Calculated properties

At the PET-OMAD-S (machine-learned potential) level, B1 Ba1 C7 (Amm2, #38) shows a bulk modulus B of 126 GPa.
According to DFT-r2SCAN, BaMgOS (Cmcm) has a crystallographic density D$_{x}$ of 4.255 g/cc, an average nearest-neighbor distance ⟨d$_{NN}$⟩ of 2.317 angstrom, a unit-cell edge length a of 4.102 angstrom, a unit cell dimension b of 12.95 angstrom, a lattice constant c of 6.165 angstrom and a Mg-site bond length averaged over the 2 nearest neighbours of 1.938 angstrom.
According to r2SCAN0, Mg1 O5 Zn4 (C2/m, #12) ((001)-plane biaxial strain: -1.5%, cell clamped out of plane) has a calculated E$_{gap}$ of 4.6 eV. When Mg0.2Zn0.8O (wurtzite, P63mc) is measured, the band gap is 3.58 eV (film, 300 K, UV-Vis transmittance and reflectance).
At the DFT (LDA) level, Ga2 S3 (R-3c, #167) shows a volume per atom of 18 Å^3/atom. In the lab, Ga2 S3 (Cc) shows a volume of 21.34 Å³/atom (294 K, diffraction).
At the DFT-PBE level, Cu2 In1 O4 Sc1 (P2/m, #10) (-1% equibiaxial strain in (001)) (remark: doubtful) shows a hole effective mass (harmonic mean over directions) of 3.700 mₑ.
According to PBE+D3(BJ), Bi2Te (P-3m1) has a heat of formation of -0.1 eV atom⁻¹.
According to BLYP, Hf1 O4 Zr1 (P-4m2, #115) has a calculated minimum direct band gap of 4.210 eV.
According to PET-OMat-S (machine-learned potential), Ge1 Si14 Sn1 (P-42m, #111) has a volume per atom of 21 Å^3/atom.
At the DFT-PBEsol level, Pd1 Si1 (Pmmn, #59) shows a crystallographic density D$_{x}$ of 7.997 g/cc, an average nearest-neighbor distance ⟨d$_{NN}$⟩ of 2.462 angstrom, a unit-cell edge length a of 3.317 angstrom, a unit cell dimension b of 3.366 angstrom, a lattice constant c of 5.004 angstrom and a Pd-site bond length averaged over the 10 nearest neighbours of 2.664 angstrom. Measurements on Pd1 Si1 (Pnma) find a density of 7.69 g/cm³.
According to DFT-r2SCAN, Si2 Ti1 Zr1 (Pmn2$_{1}$, #31) (+3% uniaxial deformation along [100]) has a calculated E$_{gap}$ of 0.0 eV.
At the DFT-r2SCAN level, Al6 As1 P5 (Cm, #8) (remark: doubtful) shows an electron effective mass m* of 0.32 mₑ.
At the DFT (LDA) level, HfRuVN3 (I4mm) shows a magnetic moment per atom of 0.1 Bohr magnetons per atom.